First-principles data

DFT-HSE06 gives Cu1 La1 S2 [P21/c, #14] a theoretical minimum direct energy gap of 2.212 eV.
DFT-HSE06 predicts that Ga2 Mg1 O6 Si1 [P-6m2, #187] has a theoretical minimum direct energy gap of 2.033 eV.
GW (G₀W₀@PBE) predicts that zinc-blende ZnSe [F-43m] has a theoretical minimum direct energy gap of 2.099 eV. Experiment gives it a band gap of 2.58 eV (sphalerite, at Γ).
DFT-PBE gives F8 Sb1 Ta1 [C2/m, #12] a theoretical minimum direct energy gap of 1.307 eV.
PBE0@PBE predicts that Ge1 Rb2 Se3 [C2/m, #12] (-2.4% strain applied along the [001] axis) has a theoretical minimum direct energy gap of 3.252 eV.
r²SCAN+rVV10 gives alpha-tin monoxide (biaxially strained by +2% in the (001) plane) a theoretical minimum direct energy gap of 2.170 eV. In experiments on unstrained SnO (P4/nmm), the smallest direct gap is 2.27 eV.
DFT-PBE predicts that beta-zirconium molybdate (biaxially strained by +3% in the (010) plane) has a theoretical minimum direct energy gap of 2.797 eV.
GW (G₀W₀@PBEsol) gives aluminum chloride [C2/m, #12] a theoretical minimum direct energy gap of 7.915 eV.
GW (G₀W₀@PBEsol) gives As3 B2 Ga1 [Imm2, #44] (biaxially strained by +1% in the (001) plane) a theoretical minimum direct energy gap of 1.387 eV.
DFT-r2SCAN predicts that Pb6 Se7 Sn1 [I4/mmm, #139] (-2% strain applied along the [001] axis) has a theoretical minimum direct energy gap of 0.347 eV.
DFT-PBE gives CaPbHf2O6 [P4mm] a theoretical minimum direct energy gap of 3.594 eV.
HSE06@PBE gives antifluorite lithium sulfide [Fm-3m, #225] a theoretical minimum direct energy gap of 5.401 eV.
HSE06@PBE predicts that a two-dimensional crystal of Hf2 S3 Se4 Sn2 Te1 has a theoretical minimum direct energy gap of 0.574 eV.
mBJ predicts that Al2 La1 O6 Y1 [R32, #155] has a theoretical minimum direct energy gap of 5.082 eV.
GW (G₀W₀@LDA) predicts that cubic BaZrO3 [Pm-3m] (-1.6% biaxial strain in the (110) plane) has a theoretical minimum direct energy gap of 4.934 eV. Measurements on unstrained BaZrO3 (cubic perovskite, Pm-3m) find a smallest direct gap of 5.3 eV (Gamma-Gamma).
rev-vdW-DF2 predicts that Pt1 S2 Se2 Ti1 [P2/m, #10] has a theoretical minimum direct energy gap of 0.377 eV.
DFT-r2SCAN predicts that C1 Ge2 O2 [I-4m2, #119] (biaxially strained by -2.4% in the (001) plane) has a theoretical minimum direct energy gap of 2.045 eV.
DFT-PBE gives a two-dimensional crystal of Ba3 O4 Sn1 (uniaxially strained by +2% along a shortest lattice vector) a theoretical minimum direct energy gap of 0.881 eV.
DFT-r2SCAN predicts that Bi1 Cu1 S2 [R-3m, #166] (in the CuBiSe2 lattice) has a theoretical minimum direct energy gap of 1.179 eV. When unstrained Bi1 Cu1 S2 (Pnma) is measured, the band gap is 1.65 eV (approximate value).
optB88-vdW gives a two-dimensional crystal of Mo2 S1 Te3 (ε_biax = +1.2% in plane) a theoretical minimum direct energy gap of 0.949 eV.
GW (G₀W₀@PBE) predicts that lithium chloride [P63/mmc, #194] has a theoretical minimum direct energy gap of 8.896 eV. Experimentally, LiCl (NaCl structure, Fm-3m) has a band gap of 9.3 eV.
DFT (LDA) gives tetragonal hafnium oxide (P = 4 GPa) a theoretical minimum direct energy gap of 4.607 eV. In the lab, HfO2 (phase not stated) at ambient pressure shows a smallest direct gap of 5.9 eV.
TASK gives barium germanate [Amm2, #38] (in the BaSiO3 lattice) a theoretical minimum direct energy gap of 3.659 eV.
DFT-PBE gives BaSrTi2O6 [Cm] a theoretical minimum direct energy gap of 2.386 eV. As measured, BaSrTi2O6 (alloy, Pm-3m) has a smallest direct gap of 3.96 eV (film, optical transmittance).
HSEsol predicts that In3 N6 Sc1 Y2 [C2, #5] (+0.8% strain applied along the [001] axis) has a theoretical minimum direct energy gap of 2.296 eV.
HSE06@PBE gives Pb2 S1 Se1 [P4/nmm, #129] a theoretical minimum direct energy gap of 0.668 eV. As measured, PbS0.5Se0.5 (alloy, Fm-3m) has a band gap of 0.33 eV (300 K).
PBEsol0 predicts that B2 N1 P1 [Cmm2, #35] (P = 2 GPa) has a theoretical minimum direct energy gap of 2.390 eV.
B3LYP gives SnGeS2Se2 [Pm] (+1.6% uniaxial strain along [001]) a theoretical minimum direct energy gap of 1.518 eV.
HSE06@PBE predicts that Al1 In2 P2 Sb1 [Imm2, #44] (biaxially strained by -0.75% in the (100) plane) has a theoretical minimum direct energy gap of 1.081 eV.
HSE06@PBE predicts that a two-dimensional crystal of Ga1 In3 S1 Se3 (ε_biax = -2.4% in plane) has a theoretical minimum direct energy gap of 2.762 eV.
DFT-r2SCAN gives Al4 P3 Sb1 [Amm2, #38] a theoretical minimum direct energy gap of 0.816 eV.
HSE06@PBE gives Be3 Cd1 Te4 [P-43m, #215] a theoretical minimum direct energy gap of 2.521 eV.